We ran HSE06 hybrid DFT on OsZn2H6 in Fm-3m and found that its computed smallest direct band-gap energy E$_g$,dir is 3.58 eV.
We ran HSE06 hybrid DFT on Sc$_2$CCl$_2$ in R$\bar{3}$m, no. 166 and found that its computed smallest direct band-gap energy E$_g$,dir is 2.02 eV.
When Li2ZnIn2O5 in Cm is calculated with HSE06 hybrid DFT, the computed smallest direct band-gap energy E$_g$,dir is 3.66 eV.
We ran HSE06 hybrid DFT on K$_2$Be$_3$S$_4$ in Ibam, no. 72 and found that its computed smallest direct band-gap energy E$_g$,dir is 4.51 eV.
We ran HSE06 hybrid DFT on TlGaF$_6$ in R$\bar{3}$, no. 148 and found that its computed smallest direct band-gap energy E$_g$,dir is 5.09 eV.
We ran HSE06+D3 on BaCdI$_4$ in P4/nbm, no. 125 and found that its computed smallest direct band-gap energy E$_g$,dir is 3.65 eV, its calculated density is 5.21 g/cc and its energy above the lowest-energy combination of other phases is 43 meV/atom.
When RbSnTeCl in Pmn2$_1$, no. 31 is calculated with HSE06 hybrid DFT, the computed smallest direct band-gap energy E$_g$,dir is 1.08 eV, the calculated density is 4.26 g/cc and the energy above the lowest-energy combination of other phases is 27 meV/atom.
We ran HSE06 hybrid DFT on CuI in P4/nmm and found that its computed smallest direct band-gap energy E$_g$,dir is 2.92 eV. Experiment gives CuI (F-43m) a band gap of 3.12 eV.